DFT results

BaSrTi2O6 (I4mm); r²SCAN; n (E ⊥ c): 2.378; n (E ∥ c): 2.276; vs expt.: Ba0.5Sr0.5TiO3 (alloy, Pm-3m): refractive index 2.45 (film, at 470 nm, 298 K), refractive index 2.37 (film, at 600 nm, 298 K)
hexagonal GaSe (gallium(II) selenide) (P$\bar{6}$m2, No. 187); r²SCAN; n (E ⊥ c): 2.724; n (E ∥ c): 2.392; vs expt.: refractive index 2.993 (at 630 nm, in the basal plane, quoted from Abdullaev 1975), refractive index 2.506 (at 1000 nm, along c, Mueller-matrix imaging ellipsometry)
orthorhombic Ca$_4$Bi$_6$O$_{13}$ (Amm2, No. 38); r²SCAN; refractive index for polarisation parallel to the a-axis: 2.370; refractive index for light polarized along the b axis: 2.160; n (E ∥ c): 2.163
rhombohedral BiScSe$_3$ (R3m, No. 160); r2SCAN and r2SCAN+rVV10; n (E ⊥ c): 3.418; n (E ∥ c): 2.854
tetragonal ordered CdTe$_{0.2}$S$_{0.8}$ (I$\bar{4}$m2, No. 119); r²SCAN; n (E ⊥ c): 2.466; n (E ∥ c): 2.432
tetragonal ordered Mg$_{0.5}$Zn$_{0.5}$S (I$\bar{4}$2d, No. 122); r²SCAN; n (E ⊥ c): 2.118; n (E ∥ c): 2.133
rhombohedral SnTa(PO$_4$)$_3$ (R3c, No. 161); r²SCAN; n (E ⊥ c): 1.696; n (E ∥ c): 1.674
tetragonal Ag$_2$MgSiSe$_4$ (I$\bar{4}$2m, No. 121); r2SCAN and r2SCAN+rVV10; n (E ⊥ c): 2.454; n (E ∥ c): 2.595
orthorhombic ordered Mg$_{0.25}$Zn$_{0.75}$O (Pmn2$_1$, No. 31); r²SCAN; refractive index for polarisation parallel to the a-axis: 1.939; refractive index for light polarized along the b axis: 1.936; n (E ∥ c): 1.955
MgIn2GeN4 (I-42m); r²SCAN; n (E ⊥ c): 2.454; n (E ∥ c): 2.485
tetragonal NbP$_2$S$_8$ (P$\bar{4}$n2, No. 118); r²SCAN; n (E ⊥ c): 2.323; n (E ∥ c): 1.954
tetragonal In$_2$S$_3$ (indium sulphide) (I4$_1$md, No. 109); r2SCAN and r2SCAN+rVV10; n (E ⊥ c): 2.118; n (E ∥ c): 2.085; vs expt.: In2S3 (γ, P-3m1): refractive index 2.84 (300 K, Sb-doped)
CuAu-ordered In$_{0.5}$Ga$_{0.5}$P (P$\bar{4}$m2, No. 115); r²SCAN; n (E ⊥ c): 3.103; n (E ∥ c): 3.118
beta-trilithium arsenate; r²SCAN; refractive index for polarisation parallel to the a-axis: 1.629; refractive index for light polarized along the b axis: 1.623; n (E ∥ c): 1.643
orthorhombic Sc$_3$AlO$_6$ (Cmc2$_1$, No. 36); r²SCAN; refractive index for polarisation parallel to the a-axis: 2.056; refractive index for light polarized along the b axis: 2.023; n (E ∥ c): 2.052
dehydrated K-natrolite (K$_2$Al$_2$Si$_3$O$_{10}$); r²SCAN; refractive index for polarisation parallel to the a-axis: 1.507; refractive index for light polarized along the b axis: 1.512; n (E ∥ c): 1.522
ε-indium monoselenide; r2SCAN and r2SCAN+rVV10; n (E ⊥ c): 2.710; n (E ∥ c): 2.645
3R-MoSe2 (R3m); r²SCAN; n (E ⊥ c): 4.009; n (E ∥ c): 2.621; vs expt.: MoSe2 (2H, P63/mmc): refractive index 4.22 (single crystal, in the basal plane, 77 K, long-wavelength limit, n-type), refractive index 3.26 (at 400 nm, Kramers-Kronig reflectivity)
PbTiO4 (I41md); r²SCAN; n (E ⊥ c): 2.489; n (E ∥ c): 2.737
orthorhombic AlSbSe$_3$ (Cmc2$_1$, No. 36); r²SCAN; refractive index for polarisation parallel to the a-axis: 3.154; refractive index for light polarized along the b axis: 2.609; n (E ∥ c): 2.850
rhombohedral LaMoN$_3$ (R3c, No. 161); r²SCAN; n (E ⊥ c): 3.622; n (E ∥ c): 3.022
rhombohedral CaLaPTe (R3m, No. 160); r2SCAN and r2SCAN+rVV10; n (E ⊥ c): 2.927; n (E ∥ c): 2.803
hexagonal LiSrPO$_4$ (lithium strontium phosphate) (P6$_1$, No. 169); r²SCAN; n (E ⊥ c): 1.615; n (E ∥ c): 1.623
monoclinic SnHPO$_3$ (tin(II) phosphite) (Cc, No. 9); r²SCAN; refractive index for light polarized at θ = 32° from z and φ = 0° from x: 1.831; refractive index for light polarized along the b axis: 1.882; refractive index for light polarized at θ = 58° from z and φ = 180° from x: 1.892